Computed values

| Crystal | Space group | System | experiment | Method | Remark | Calculated bandgap [eV] |
|---|---|---|---|---|---|---|
| FeNi2B | No. 62 | - | - | DFT-PBEsol | - | 0.00 |
| Ca4Zr3O10 | No. 139 | using the Sr4Zr3O10 cell parameters | - | DFT-HSE06 | - | 4.70 |
| L12 Pt3Sn | - | under uniaxial strain of +1% in the [111] direction | - | DFT-HSE06 | - | 0.00 |
| TiRhAuSn | No. 216 | using the TiRhCuSn cell parameters | - | DFT-HSE06 | - | 0.00 |
| Al2Zr2TeSe | No. 99 | under biaxial strain of +2% in the (110) plane | - | DFT-HSE06 | - | 0.00 |
| TeSbCl | No. 156 | - | - | DD-PBE0 | - | 1.48 |
| Mn7Pd9 | No. 139 | under biaxial strain of -1.2% in the (110) plane | - | DFT-PBEsol | not the ground state | 0.00 |
| KNaSr2Cl6 | No. 146 | - | - | DFT (LDA) | - | 4.92 |
| La3TaS7 | Cmcm | - | - | M06-2X | - | 4.40 |
| LaZn2GeC | No. 63 | under biaxial strain of -0.8% in the (001) plane | - | WC | - | 0.00 |
| Zn2Sc2S2Se3 | No. 164 | - | - | DFT (LDA) | - | 0.39 |
| Ti2P2O9 | No. 14 | ε = +1.6% along [010], all other strain components zero | - | DFT-r2SCAN | - | 3.45 |
| TaPtS2Se2 | P2/m | at 8 GPa | - | HSE06+D3(BJ) | - | 0.00 |
| ZrPt4S7Se3 | No. 156 | under biaxial strain of +1.6% in the (0001) plane, other dimensions fixed | - | DFT-HSE06 | - | 0.31 |
| Ca2PbBr6 | No. 162 | - | - | PBEsol+D3(BJ) | - | 3.55 |
| Mo4Ag | I4/m | - | - | DFT (LDA) | - | 0.00 |
| CaZnAsH | No. 166 | - | - | r²SCAN-L | - | 1.06 |
| monoclinic AgCNS | - | sheared by +4.5% between the [100] and [010] axes | AgCNS (C2/c): band gap 3.4 eV (powder, nanostructure, diffuse reflectance) | evGW0@r²SCAN | - | 3.90 |
| Ti2PSb | No. 194 | under uniaxial strain of -1% in the [11-20] direction | - | DFT-HSE06 | - | 0.00 |
| BaSrCa2Zn4Ge4 | C2/m | - | - | DFT-r2SCAN | - | 0.00 |
| Na2LiWO3F3 | No. 146 | - | - | DSH | - | 8.43 |
| LaNiO2 | P4/mmm | +1.6% uniaxial strain along [001] | - | HISS | - | 0.00 |
| C14H8O2 | P21/c | at 1.5 GPa | - | r²SCAN0 | - | 3.85 |
| α-bismuth iron oxide | - | sheared by +5.4% between the [1-100] and [11-20] axes | - | r²SCAN0 | - | 4.74 |
| SrCu2O4 | No. 88 | - | - | DFT-HSE06 | doubtful: the k-points may have missed a band edge, or a crossing of bands | 2.25 |
| KSmSe2 | No. 166 | - | - | DFT-HSE06 | - | 0.00 |
| ScTiNO2 | No. 74 | - | - | DFT-HSE06 | - | 0.92 |
| Ge6SnTe8 | No. 148 | sheared by +1.5% between the [11-20] and [0001] axes | - | DFT-HSE06 | - | 0.23 |
| Cu2ZnTiS2Se2 | No. 40 | - | - | DFT-r2SCAN | - | 0.00 |
| Mg2AgAlS4 | No. 40 | - | - | SCAN0 | - | 3.50 |
| Au2SiSe3 | No. 9 | - | - | DFT-HSE06 | - | 1.75 |
| Mn2FeCoNi2 | No. 156 | sheared by +1.5% between the [11-20] and [1-100] axes | - | PBEsol+DMFT | - | 0.00 |